Simulation summary

## Y-123 (yttrium barium copper oxide)
SCAN results
lattice constant a: 3.820 Å
lattice constant b: 3.860 Å
lattice constant c: 11.616 Å
expt.: a = 3.813, b = 3.881, c = 11.633 Å (diffraction, on the paper's own axes)

## α-germanium telluride [R3m]
r2SCAN+D4 results
lattice constant a: 4.178 Å
lattice constant c: 11.107 Å
expt.: a = 4.156, c = 10.663 Å (rhombohedral, hexagonal axes)

## bcc iron [Im$\bar{3}$m]
PBE0 results
lattice constant a: 2.909 Å
expt.: a = 2.87 Å (α)

## thenardite (sodium sulfate) [Fddd]
HSE06+D3 results
lattice constant a: 5.793 Å
lattice constant b: 9.628 Å
lattice constant c: 12.170 Å
expt.: a = 5.868, b = 9.829, c = 12.302 Å (diffraction, on the paper's own axes)